Simulation summary

Task: estimate the MACE-MPA-0 (machine-learned potential) result for rhombohedral Hf2Ti2C3N (#160).
Answer: volume per atom 11.2 Å3/atom

When unstrained CuTi2S4 (Fd-3m) is measured, the volume is 17.89 Å³/atom (293 K, diffraction).
Q: What does GGA-PBE give for thiospinel CuTi2S4 (+1% (001) biaxial strain)?
A: The volume per atom is 18.1 Å3/atom.